Calculated properties

Formula  Symmetry  System  experiment  Method  Volume [Å³/atom]
NiVO4  Imma, orthorhombic  (001) biaxial strain, ε = -1.2%  -  CHGNet 0.3.0 (machine-learned potential)  10.1
MnP-type MoAs  -  -0.75% [010] uniaxial strain  -  r2SCAN  16.2
NiTi  P-3, trigonal  +0.5% [0001] uniaxial strain  unstrained NiTi (P-3): volume 13.66 Å³/atom (diffraction)  PBEsol  13.1
VMn8  I4/mmm  -  -  PBEsol  10.7
Cu2ZnGeTe4  I-4  +1% uniaxial strain along [001]  -  r2SCAN  27.3
Fe3Ni5  P4/mmm, tetragonal  external pressure of 9 GPa  -  EAM (force field)  10.1
HfTi3MoC5  R3m, rhombohedral  -  -  r2SCAN  10.6
CuPt-ordered Ga2PAs  -  external pressure of 2 GPa  -  LDA  20.4